Computed values

Calculations on Ti₃IrN [Pm3̄m] with PET-OMat-S (machine-learned potential) yield an average volume per atom of 13.6 Å³/atom.
Calculations on monoclinic ferrocene (C₁₀H₁₀Fe) (at 4 GPa) with HSE06+D3(BJ) yield an average volume per atom of 7.4 Å³/atom.
Calculations on Ti₆In₂N [P3̄m1] with r2SCAN+SOC yield an average volume per atom of 16.2 Å³/atom.
Calculations on In9GaPb2 [P4/mmm] with PET-OMat-S (machine-learned potential) (remark: doubtful: it relaxed to a cell whose proportions differ from the given one's by over 8%) yield an average volume per atom of 27.7 Å³/atom.
With r2SCAN, we obtain for ordered InTe₀.₂₅S₀.₇₅ [Pm] an average volume per atom of 27.3 Å³/atom.
With HSE06, we obtain for LuTaSe₄ [P2/c] (at 2 GPa) an average volume per atom of 23.8 Å³/atom.
Calculations on MnRu₂Zn [R3̄m] with MACE-MPA-0 (machine-learned potential) yield an average volume per atom of 13.5 Å³/atom.
With EAM (force field), we obtain for Pd9Ni2Au [P4/mmm] an average volume per atom of 14.4 Å³/atom.
With PET-MAD-S 1.6 (machine-learned potential), we obtain for Rh₃Zn₂Sb [P3̄m1] an average volume per atom of 14.4 Å³/atom.
With r2SCAN, we obtain for CaInSn [P6₃/mmc] (at 2 GPa) an average volume per atom of 25.8 Å³/atom.
With rigid-ion Morse (force field), we obtain for calcia an average volume per atom of 13.6 Å³/atom. Experimentally, it has a volume of 13.97 Å³/atom (293 K, diffraction).
With r2SCAN, we obtain for HfPdSb [P-62m] (-0.5% biaxial strain in the (0001) plane) an average volume per atom of 19.4 Å³/atom.
With PBEsol, we obtain for β-NaFeO2-type zinc germanium dinitride (+2% uniaxial strain along [001]) an average volume per atom of 11.5 Å³/atom. In the lab, unstrained ZnGeN2 (Pna21) shows a volume of 11.40 Å³/atom (diffraction).
With SevenNet-0 (machine-learned potential), we obtain for ZrNbO₄ [Pmmm] an average volume per atom of 12.8 Å³/atom.
With CHGNet 0.3.0 (machine-learned potential), we obtain for La2NiVO6 [R-3] (remark: not the ground state) an average volume per atom of 12.2 Å³/atom.
Calculations on Be₂CdTe₃ [I4/mmm] with HSE06 yield an average volume per atom of 22.6 Å³/atom.